| formula | space group | case | method | remark | result | experimental value |
|---|---|---|---|---|---|---|
| rhombohedral Sc<sub>2</sub>NS | R-3m, rhombohedral | - | PBEsol | - | DOS near E<sub>F</sub> (about ±0.2 eV) 0.338 states/eV per atom; Fermi velocity averaged over the Fermi surface 5.274 10⁵ m/s; polycrystalline shear modulus in the Voigt-Reuss-Hill approximation 106.0 GPa; Young's modulus (Voigt–Reuss–Hill average) 257.3 GPa; single-crystal elastic constant C11 286.8 GPa; single-crystal elastic constant C12 78.18 GPa | - |
| A15 V<sub>3</sub>Pd | - | - | HSEsol | - | calculated band gap E<sub>g</sub> 0.0 eV | band gap 0 eV (A15, a metal, no gap) |
| tetragonal Ti<sub>2</sub>TaIn | P4/mmm, tetragonal | - | PET-OMat-S (machine-learned potential) | - | single-crystal elastic constant C44 86.56 GPa; isotropic Poisson ratio (VRH) 0.301; longitudinal wave speed c<sub>L</sub> in a polycrystal 4.536 km/s; isotropic aggregate V<sub>S</sub> 2.421 km/s; Debye temperature from elastic wave velocities 304.2 K | - |
| monoclinic InAlS<sub>2</sub> | C2/c, monoclinic | - | r2SCAN | - | electron effective mass m* 0.21 m0 | - |
| rhombohedral Ag<sub>2</sub>TiCl<sub>6</sub> | R-3, rhombohedral | using the Ag<sub>2</sub>ZrCl<sub>6</sub> cell parameters | DSH | - | calculated band gap E<sub>g</sub> 4.1 eV | - |
| rhombohedral Ca<sub>4</sub>As<sub>2</sub>ClI | R-3m, rhombohedral | - | r2SCANh+SOC | - | calculated band gap E<sub>g</sub> 2.3 eV | - |
| Ti5Pd | Cmmm | - | r2SCAN | - | cell volume per atom 16 A^3/atom | - |
| orthorhombic NH<sub>4</sub>Br | Imm2, orthorhombic | - | PBEsol | doubtful: two programs disagree under PBEsol | cell volume per atom 14 A^3/atom | NH4Br (P-43m): volume 10.67 Å³/atom (diffraction) |
| tetragonal Ba<sub>2</sub>HfSe<sub>4</sub> | I4/mmm, tetragonal | - | r2SCAN | without LO-TO splitting | ω<sub>max</sub>(Γ) 232 cm^-1 | - |
| rhombohedral CsYS<sub>2</sub> | R-3m, rhombohedral | - | PBEsol | - | density 4.247 g/cm³; ⟨d<sub>NN</sub>⟩ 2.917 angstrom; cell length a 4.036 angstrom; c-axis length 23.78 angstrom; average distance from the Y site to its 6 nearest neighbors 2.748 angstrom | - |
| monoclinic GeSiCSn | Cc, monoclinic | - | LDA | without LO-TO splitting | ω<sub>max</sub>(Γ) 750 cm^-1 | - |
| Ag2GaBO4 | I-4 | +1.5% biaxial strain in the (001) plane | MACE-MPA-0+D3(BJ) (machine-learned potential) | - | frequency of the lowest Γ-point optical mode (negative values denote imaginary frequencies) 65.19 cm^-1 | - |